| crystal | space group | case | theory | remark | result | lab value |
|---|---|---|---|---|---|---|
| Ga8As7P | P3m1 | -2.4% biaxial strain in the (0001) plane, other dimensions held | PET-MAD-S 1.6+D3(BJ) (machine-learned potential) | - | E_strained − E_unstrained 14.59 meV/atom; average in-plane stress (σxx + σyy)/2 (tensile > 0) -4.699 GPa | - |
| Cr7MoN8 | Cm | +1.5% biaxial strain in the (001) plane, other dimensions held | PBE | doubtful | mean nearest-neighbour (NN) spacing 1.992 Å; minimum first-shell coordination distance d_min of Mo 2.057 Å; longest Mo bond length in the first coordination shell 2.167 Å | - |
| L12 Au3Pd | Pm-3m | - | PET-OMAD-S (machine-learned potential) | - | formation energy per atom -0.08 eV per atom | Au3Pd (alloy, Fm-3m): formation enthalpy -32 kJ/mol (298 K, direct reaction calorimetry) |
| ScGaAl2O6 | R3 | - | revPBE | - | volume per atom 10.1 Å^3/atom | - |
| HfWO5 | Pc | - | PET-MAD-S 1.6 (machine-learned potential) | - | K0 96 GPa | - |
| arsenopyrite (FeAsS) | - | +4.5% shear strain between [100] and [010] | GW (G0W0@PBE) | - | calculated minimum direct band gap 1.090 eV | unstrained FeAsS (P21/c): band gap 0.78 eV |
| YTiAl2O6 | I-42m | - | MACE-MPA-0+D3(BJ) (machine-learned potential) | without LO-TO splitting | highest Γ-point phonon frequency 834 cm⁻¹ | - |
| CoNiCu | I4mm | +1% biaxial strain in the (100) plane | EAM (force field) | - | E_strained − E_unstrained 2.140 meV/atom; average in-plane stress (σxx + σyy)/2 (tensile > 0) 2.906 GPa | - |